Simulation summary

## MnFe3Ni8 (Fmmm)
MEAM (force field) results
average volume per atom: 11.4 Å3/atom

## PdLaAs (No. 194), Zn dopant on an As site, 1 in every 8 substituted
BEEF-vdW results
remark: doubtful: it includes the strain energy of another functional's geometry
substitutional energy: 2.08 eV

## IrCs₂Cl₄Br₂ (No. 139)
DFT-PBEsol results
E_form: -1.24 eV atom⁻¹

## Mg2HgO3 (C2/m)
r²SCAN+D3(BJ) results
E_form: -2.00 eV atom⁻¹

## Ti₂HfSi₂ (No. 127)
DFT-HSE06 results
computed bandgap: 0.00 eV

## InPt₂Hf₂Sb (No. 122)
PET-OMat-S (machine-learned potential) results
average volume per atom: 21.6 Å3/atom

## niobium (No. 66), (001)-oriented surface, 7.2 Å thick
DFT-PBEsol results
average DOS within approximately ±0.2 eV of the Fermi level: 1.359 states/eV per atom

## Hg3Zn2Te5 (F222), Cd substituting for Zn, 1 in 6
DFT-HSE06 results
computed largest energy gap near the Fermi level: 0.623 eV
computed HOMO-LUMO gap: 0.623 eV

## ZrBrClI₂ (No. 5)
r²SCAN+D3(BJ) results
hole conductivity effective mass (directional harmonic mean): 0.745 mₑ
formation energy referenced to the C2/c phases of ZrBr₂I₂ and ZrCl₂I₂: 0.827 meV atom⁻¹

## SrYPb6 (Fm-3m)
DFT-r2SCAN results
unit-cell edge length a: 9.854 Å

## ordered MoSe₀.₅S₁.₅ (No. 6), atomically thin sheet, 1-layer
G0W0+BSE results
binding energy of the lowest Q = 0 exciton: 0.526 eV
energy of the lowest optically active exciton: 2.033 eV

## AgCuPt₄ (No. 119)
DFT-r2SCAN results
remark: doubtful
average DOS within approximately ±0.4 eV of the Fermi level: 0.353 states/eV per atom

## Ga₆P₂As₃Sb (No. 8), (010)-oriented surface, 12.0 Å thick
mBEEF results
remark: doubtful: it includes the strain energy of another functional's geometry
surface formation energy: 0.60 J/m²

## AgPt₃Sr₂Ge₄ (No. 21), In dopant on a Ge site (site 3 of 3), 1 in every 12 substituted
DFT-PBEsol results
average DOS within approximately ±0.4 eV of the Fermi level: 0.444 states/eV per atom

## RhRuCa₂O₆ (No. 12)
DFT-PBEsol results
longitudinal sound velocity v_l (polycrystalline): 7.005 km s⁻¹
transverse acoustic velocity v_T in polycrystalline form: 3.783 km s⁻¹
Debye temperature (elastic): 567.1 K

## SnPtLaLi (No. 216), Ag dopant on a Pt site, 1 in every 8 substituted
WC results
remark: doubtful: it includes the strain energy of another functional's geometry
substitutional energy: 1.71 eV

## ZnAg₂SiTe₄ (No. 121), Ge dopant on a Si site, 1 in every 5 substituted
MACE-MPA-0 (machine-learned potential) results
substitutional energy: -0.02 eV

## PtLa₂Ba (No. 166), (11-20)-oriented surface, 4.2 Å thick
DFT-r2SCAN results
surface formation energy: 0.68 J/m²

## La2ScPt3Si4 (P-4m2), neutral Sc-on-Pt antisite (5-fold site), 30-atom cell, from the pure elements
PET-OMat-S (machine-learned potential) results
formation energy: 2.86 eV

## CuSc₂Si₃ (No. 69), Ti dopant on a Sc site (next to 2 Cu and 10 Si), 1 in every 12 substituted
DFT-HSE06 results
remark: doubtful: it includes the strain energy of another functional's geometry
substitutional energy: 1.14 eV

## CoNi2Zn (I4/mmm), (100) surface, 5.3 Å film
DFT-PBEsol results
work function: 4.84 eV

## Al₂Pt₃Sc (No. 194), (10-10)-oriented surface, 11.1 Å thick
r²SCAN+SOC results
average DOS within approximately ±0.2 eV of the Fermi level: 0.491 states/eV per atom

## Nb2SnO6 (C2/m)
DFT-r2SCAN results
hole conductivity effective mass (directional harmonic mean): 1.780 mₑ

## Al₂Ga₃As₂Sb₃ (No. 119)
DFT-PBEsol results
C33: 88.71 GPa
C44: 41.81 GPa
Poisson's ratio (Hill): 0.260
theoretical Vickers hardness (H_v, empirical model): 5.066 GPa
longitudinal sound velocity v_l (polycrystalline): 4.590 km s⁻¹
transverse acoustic velocity v_T in polycrystalline form: 2.615 km s⁻¹

## MgHfO3 (R-3)
SevenNet-l3i5 (machine-learned potential) results
remark: without LO-TO splitting
ω_max(Γ): 636 cm⁻¹

## Sn₂Hg₃Cs₂S₈ (No. 2)
MACE-MPA-0 (machine-learned potential) results
remark: doubtful: it relaxed to a cell whose proportions differ from the given one's by over 8%
incompressibility: 10 GPa

## GdAlO3 perovskite (Pnma), (100) surface, 5.3 Å film
DFT-HSE06 results
computed bandgap: 4.48 eV
experiment: bulk GdAlO3 (Pnma): optical gap 7.08 eV (host exciton energy)

## Al₂Ru₃Nb (No. 123), neutral vacant Al site, vs. pure elements, 24 atoms/cell
DFT-r2SCAN results
formation energy: 4.52 eV

## Y2Rh2Zn (C2/c)
PET-OMat-S (machine-learned potential) results
remark: without LO-TO splitting
ω_max(Γ): 221 cm⁻¹

## Eu₂PBr (No. 166), (10-10)-oriented surface, 3.6 Å thick
DFT-HSE06 results
work function: 3.51 eV

## Ru5Si3 (Pbam)
MVS results
average DOS within approximately ±0.4 eV of the Fermi level: 0.776 states/eV per atom

## In₅ZnRh₂ (No. 84), (001)-oriented surface, 7.1 Å thick
HSE03 results
remark: doubtful: it includes the strain energy of another functional's geometry
surface formation energy: 1.25 J/m²